Calculated properties

Compound  Symmetry  System  Theory  Remark  Result  expt.
A-type yttrium oxide  -  -  BLYP  -  elastic constant C44 69.91 GPa; Poisson's ratio (Hill average) 0.364; longitudinal speed of sound in a polycrystal 5.891 km/s; transverse speed of sound in a polycrystal 2.721 km/s; elastic Debye temperature 376.0 K  Y2O3 (Ia-3): longitudinal speed of sound = 6.88 km/s (at room temperature, by a pulse-echo method, on a polycrystal); Y2O3 (cubic, Ia-3): Poisson's ratio = 0.29 (polycrystal), transverse speed of sound = 3.609 km/s (polycrystal, 298 K, resonance), Debye temperature = 465 K (single crystal)
Ge2SeTe  -  sheet, two layers, parallel, Se over a deeper Ge  LDA  -  binding energy of the two layers 0.484 J/m²  -
orthorhombic OsRuN4  Pmn21, orthorhombic  2/2 SL  LAK  -  density of states within about 0.4 eV of the Fermi level 0.387 states/eV per atom  -
rhombohedral MoSe2F  R-3m, rhombohedral  -  SCAN+rVV10  doubtful: it includes the strain energy of another functional's geometry  energy of formation -0.54 eV/atom  -
scheelite hafnium germanate  -  -  PBEsol0  -  theoretical band gap 6.86 eV  -
LaYCd6  P4/mmm  1 + 1 superlattice  r²SCAN  -  density of states within about 0.4 eV of the Fermi level 0.327 states/eV per atom  -
D022 VPd3  I4/mmm, tetragonal  -  r²SCAN  -  density of states within about 0.4 eV of the Fermi level 0.910 states/eV per atom; spin polarisation near the Fermi level 37.16 %; largest spin moment on one atom 1.408 μB  -
ErPdAsP  P4/nmm  -  r²SCAN  -  energy of formation -1.01 eV/atom  -